Simulation summary

Compound  Space group  System  expt.  Method  Remark  Result
zinc-blende boron arsenide  -  sheared by +3.38% between the [110] and [001] axes  -  DFT-PBEsol  -  harmonic average of the effective mass of holes over crystal directions 0.243 m_0; strain energy 7.231 meV per atom; shear stress σs 5.027 GPa
ZrV₂HfSi₄  Pmm2  under 4 GPa  -  LAK  -  mean density of states in a window of roughly ±0.2 eV centred on EF 0.394 states/eV per atom
SnSi₄C₅  I4̄m2  -  -  DFT-PBE  without LO-TO splitting  maximum zone-center phonon frequency (no LO-TO splitting) 861 cm-1
Pb₃ZrTi₂O₉  Cmm2  under 7.5 GPa  -  DFT-HSE06  -  calculated lowest direct bandgap 4.020 eV
Hg₂STe  P3m1  -  -  PBE0  doubtful: the run may have ended in a false, metastable or unconverged electronic or spin state  calculated lowest direct bandgap 0.501 eV
Y3AlN4  R-3m  on the lattice of Y3ScN4  -  DFT-HSE06  -  calculated lowest direct bandgap 2.283 eV
GeSi₂  C2/m  -  -  PW91  -  average volume per atom 21.8 A^3/atom
Nd₂NiO₄  I4/mmm  -1% (110) biaxial strain  unstrained Nd2NiO4 (K2MgF4 type, I4/mmm): a = 3.81, c = 12.31 Å  DFT-PBEsol  -  unit-cell edge length a 3.821 Å; lattice parameter c 11.74 Å; D_calc 7.965 g/cm^3; average distance from each atom to its closest neighbor 2.118 Å; d_min(Ni–first shell) 1.911 Å; longest Ni bond length in the first coordination shell 1.911 Å
Sn₃SiO₈  Cmmm  +3% (100) biaxial strain  -  GLLB-SC  -  harmonic average of the effective mass of holes over crystal directions 1.835 m_0
CoFe  R3̄m  -  Fe0.5Co0.5 (B2, Pm-3m): ordered moment = 3 μB (for Fe, ordered alloy, approximate value, polarised neutron diffraction)  DFT-PBEsol  -  mean density of states in a window of roughly ±0.2 eV centred on EF 1.419 states/eV per atom; avg. Fermi velocity vF 2.685 10⁵ m/s; spin polarization around the Fermi energy -11.77 %; maximum site-projected spin moment 2.161 μ_B; relative total energy (C2/m phase taken as zero) 68.13 meV per atom
Sc3GaN4  P21/m  -  -  DFT-r2SCAN  -  harmonic average of the effective mass of holes over crystal directions 0.552 m_0
antimony arsenide  R3m  -  -  SevenNet-l3i5 (machine-learned potential)  without LO-TO splitting  maximum zone-center phonon frequency (no LO-TO splitting) 191 cm-1
Sr2SnTiO6  I4/m  -1.5% biaxial strain in the (100) plane  -  rigid-ion Morse (force field)  doubtful  average volume per atom 12.5 A^3/atom
CsPbI₂Br  Pmmm  input structure in space group P21/m  -  MACE-MPA-0 (machine-learned potential)  -  enthalpy of formation -1.23 eV atom⁻¹
Heusler LiAg₂In  -  -1% uniaxial strain parallel to [111]  -  DFT-PBE  -  mean density of states in a window of roughly ±0.2 eV centred on EF 0.288 states/eV per atom; avg. Fermi velocity vF 12.15 10⁵ m/s; strain energy 0.606 meV per atom; uniaxial normal stress (compression negative) -1.135 GPa
TaW₄CN₄  P6̄m2  +3% (0001) biaxial strain  -  DFT-PBE  doubtful: the k-mesh, or the interpolation on it, may be too coarse  mean density of states in a window of roughly ±0.2 eV centred on EF 0.419 states/eV per atom
InGa₂AlO₆  R3  -1.5% uniaxial strain parallel to [0001]  -  DFT-PBEsol  -  unit-cell edge length a 5.082 Å; lattice parameter c 13.37 Å; D_calc 6.284 g/cm^3; average distance from each atom to its closest neighbor 1.929 Å; d_min(Ga–first shell) 1.941 Å; longest Ga bond length in the first coordination shell 2.087 Å
β-gallium nitride  -  +2.25% uniaxial strain parallel to [111]  unstrained GaN (cubic, F-43m): a = 4.52 Å (300 K); unstrained GaN (zincblende, F-43m): density = 6.095 g/cm³  DFT-PBE  -  unit-cell edge length a 4.573 Å; D_calc 5.817 g/cm^3; average distance from each atom to its closest neighbor 1.974 Å; d_min(Ga–first shell) 1.974 Å; longest Ga bond length in the first coordination shell 1.998 Å; average transverse strain -0.347 %
TiMoS2Te2  P3m1  -  -  PBE+D3(BJ)  -  unit-cell edge length a 3.395 Å; lattice parameter c 12.77 Å; D_calc 6.035 g/cm^3; average distance from each atom to its closest neighbor 2.521 Å
ZnPbCl₆  -  isolated sheet  -  DFT (LDA)  -  electron affinity 6.43 eV
Ni₂NH  P4̄m2  under 4 GPa  -  DFT-PBE  -  avg. Fermi velocity vF 1.833 10⁵ m/s
indium monosulfide  C2/m  using the InSe cell parameters  unstrained InS (Pnnm): highest zone-centre phonon = 317.6 cm⁻¹ (single crystal, 300 K, Raman scattering)  vdW-DF-cx  without LO-TO splitting  maximum zone-center phonon frequency (no LO-TO splitting) 264 cm-1
TaNb₂N₃  P2/m  -  -  r²SCAN+rVV10  -  mean density of states in a window of roughly ±0.4 eV centred on EF 0.426 states/eV per atom
titanium orthosilicate  I4₁md  +1.5% (100) biaxial strain  -  DFT-PBEsol  -  harmonic average of the effective mass of holes over crystal directions 1.601 m_0
CsFeCrF₆  Imma  -  -  PBE+U  -  total magnetic moment per atom 0.00 μB/atom
SrCuP  P6₃/mmc  -  -  DFT-PBE  -  enthalpy of formation -0.84 eV atom⁻¹
WMo₂N₃  Cmc2₁  under 2.5 GPa  -  optB88-vdW  -  mean density of states in a window of roughly ±0.4 eV centred on EF 0.470 states/eV per atom
hafnium titanate  Pc  -1.5% (010) biaxial strain, out-of-plane dimension fixed  -  DFT-PBE  -  calculated lowest direct bandgap 3.469 eV
TiSi₂O₆  C222  +3% (001) biaxial strain  -  DFT-PBE  -  calculated lowest direct bandgap 4.077 eV
wurtzite zinc oxide  -  -0.75% (0001) biaxial strain  -  Tersoff (force field)  -  strain energy 0.921 meV per atom; avg. in-plane stress (+ = tension) -1.685 GPa
SrCaNb₂O₆  Fm3̄m  -  -  MACE-MPA-0 (machine-learned potential)  -  longitudinal wave velocity of the polycrystalline aggregate 7.374 km/s; aggregate shear-wave velocity VS 3.744 km/s; θD^el 526.4 K
CaZrPd2Pb  Cmmm  -  -  PET-OMAD-S (machine-learned potential)  -  bulk modulus K 85 GPa